When Cs$_4$Au$_2$BiSb (Amm2, #38) is calculated with PET-OMat-S (machine-learned potential) (remark: without LO-TO splitting), the highest Γ-point phonon frequency is 155 cm-1.
When Nb$_2$GaC MAX phase (P6$_3$/mmc, #194) ((0001) biaxial strain, ε = +1.5%) is calculated with r2SCAN meta-GGA, the cell volume per atom is 14.7 Å³ per atom.
When CaLu2AlO (P4/mmm) is calculated with SevenNet-0 (machine-learned potential), the ΔH$_f$ is -1.39 eV atom⁻¹.
When SnCSi$_6$ (Pmm2, #25) is calculated with DFT (PBEsol), the ΔH$_f$ is 0.24 eV atom⁻¹.
Measurements on Mn (P4132) find a band gap of 0 eV (a metal, no gap). When Mn (Pm$\bar{3}$n, #223) is calculated with DFT (PBEsol), the computed electronic band gap is 0.00 eV.
We ran DFT (PBEsol) on ZnGa4P4S (R3m) and found that its computed E$_g$ (direct) is 1.482 eV.
When AlSiCN (P3m1, #156) (P = 8 GPa) is calculated with WC, the computed electronic band gap is 3.27 eV.
When Sc7GaN8 (P4/mmm) is calculated with PET-OMAD-S (machine-learned potential), the softest optical mode frequency at q = 0 (negative if unstable) is 30.77 cm-1.
We ran PET-OMat-S (machine-learned potential) on Zn$_8$S$_3$SeTe$_4$ (P3m1, #156) and found that its ΔH$_f$ is -0.57 eV atom⁻¹.
When ZrWIr$_6$ (P$\bar{6}$m2, #187) is calculated with PET-OMat-S (machine-learned potential), the modulus of rigidity (Hill average) is 169.9 GPa, the modulus of elasticity (Hill average) is 428.5 GPa, the elastic stiffness c11 is 534.9 GPa, the elastic stiffness c12 is 178.3 GPa, the elastic stiffness c13 is 164.8 GPa and the elastic stiffness c33 is 605.5 GPa.
When GaAlO2 (R-3m) (-2.4% uniaxial strain along [1-100]) is calculated with r2SCAN meta-GGA, the density of states within about 0.2 eV of the Fermi energy is 0.007 states/eV per atom, the ΔE vs. the undeformed cell is 6.485 meV per atom and the uniaxial stress (+ tensile, − compressive) is -8.515 GPa.
When MoS2 (R3m) is measured, the volume is 17.68 Å³/atom (diffraction). We ran GFN1-xTB (tight binding) on 3R-MoS$_2$ (remark: doubtful: it relaxed to a cell whose proportions differ from the given one's by over 8%) and found that its cell volume per atom is 17.8 Å³ per atom.
When Ti5HfCN5 (P3m1) is calculated with vdW-DF2, the computed electronic band gap is 0.00 eV.
We ran DFT-LDA on InGaSb2 (Pmc21) and found that its ΔH$_f$ is -0.08 eV atom⁻¹.
When Sr2Sc3InO8 (Cm) is calculated with HSE06 hybrid DFT, the softest optical mode frequency at q = 0 (negative if unstable) is 81.14 cm-1.
We ran HSE06 hybrid DFT on TiCo$_2$Al$_3$ (P4/mmm, #123) and found that its ΔH$_f$ is -0.43 eV atom⁻¹.
We ran r2SCAN meta-GGA on SrRuP (P4/nmm) (-0.8% biaxial strain in the (001) plane) and found that its softest optical mode frequency at q = 0 (negative if unstable) is 82.02 cm-1.
When Ge$_3$Si$_2$ (R$\bar{3}$m, #166) (+4.5% (0001) biaxial strain, out-of-plane dimension fixed) is calculated with r2SCAN meta-GGA, the ΔE vs. the undeformed cell is 51.84 meV per atom and the mean in-plane stress σ$_∥$ (positive = tensile) is 7.652 GPa.
When BaPbO$_3$ (R3m, #160) is calculated with SevenNet-0 (machine-learned potential), the softest optical mode frequency at q = 0 (negative if unstable) is 52.41 cm-1.
We ran DFT (PBEsol) on Ca$_2$Pt$_3$Cu (R$\bar{3}$m, #166) and found that its softest optical mode frequency at q = 0 (negative if unstable) is 69.48 cm-1, its ρ$_{ab}$ (phonon-limited, 300 K) is 20.64 μΩ cm, its c-axis ρ$_e$-ph at room temperature is 19.09 μΩ cm, its λ$_e$-ph is 0.301 and its mean free path of electrons at room temperature is 7.823 nm.
When LiAlO2 (P41212) is measured, the volume is 10.43 Å³/atom (345 K, diffraction). We ran DFT (PBEsol) on LiAlO$_2$ (I$\bar{4}$2d, #122) and found that its cell volume per atom is 10.1 Å³ per atom.
We ran rVV10 on MgAg2SnS4 (P-42m) and found that its ΔH$_f$ is -0.64 eV atom⁻¹.
When In3Al2P3As2 (Imm2) (+2% biaxial strain in the (001) plane) is calculated with HSE06 hybrid DFT, the distance from P to its farthest first-shell neighbor is 2.567 angstrom and the lattice strain Δd/d$_0$ of the (001) planes is -2.140 %.
We ran HSE06 hybrid DFT on Cu2ZnIn2S5 (Cm) and found that its cell volume per atom is 21.2 Å³ per atom.